formula  space group  system  expt.  method  remark  average volume per atom [Å³/atom]
BaRuTe  P-6m2  -  -  PBEsol  -  28.0
rhombohedral Al3 Cu1 Nb1 Ta1  R3m, #160  -  -  r2SCAN  -  15.0
monoclinic Ga1 Si2 Y2  C2/m, #12  -  -  HSE06  -  20.4
rhombohedral Li1 O6 Pb2 Sc1  R3, #146  -0.8% strain applied along the [11-20] axis  -  PBEsol  -  12.5
orthorhombic N1 O1 P1  I212121, #24  biaxial ε∥ = -1%, (010) plane  -  HSE06  -  12.4
orthorhombic As3 In5 O1 S2  Pmm2, #25  -  -  r2SCAN  -  28.1
W2PtNi  Pmm2  -  -  optB88-vdW  -  14.6
CrB-type YGe  -  -  -  PBEsol  -  22.0
trigonal Ag2 Cu3 Ni1  P-3m1, #164  -  -  EAM (force field)  -  13.9
GaAl3N4  R-3m  -  -  SCAN  -  8.5
Ba2Mn4Pb3Ge  Amm2  -  -  HSE06  not the ground state  27.9
rhombohedral Al4 As1 P3  R3m, #160  at 8 gigapascals  -  GFN1-xTB (tight binding)  -  19.6
trigonal Hf2 S1 Se5 Sn1  P3m1, #156  +2.4% strain applied along the [11-20] axis  -  vdW-DF2  -  28.5
chalcopyrite CuInTe2  -  -  volume = 29.33 Å³/atom (diffraction)  HISS  -  30.2
cubic Mg1 Y2 Zn1  Fm-3m, #225  -  -  PBEsol  -  23.9
hexagonal Ni1 P2 V1  P63/mmc, #194  -  -  r2SCAN  -  12.8